DFT results

Measurements on IrTe2 (C2) find a volume of 23.77 Å³/atom (100 K, diffraction). IrTe2 (P-1) was studied in vdW-DF-cx, where its volume equals 23.9 Å³/atom.

Within PBEsol, from the optical spectrum, strontium ruthenium silicide (Sr4RuSi) (P4/nmm, #129) (wavelength: 633, thickness: 10) is found to have a free-carrier plasma frequency ωp of 1.91 eV.

TlSbO2 (I-4, #82) was studied in r2SCAN, where its shear elastic modulus equals 10 GPa and its Young's modulus equals 24 GPa.

intermetallic AuHg3 (Pm-3m, #221) was studied in r²SCAN, from the Fermi surface, where its direction-averaged plasma frequency equals 7.89 eV.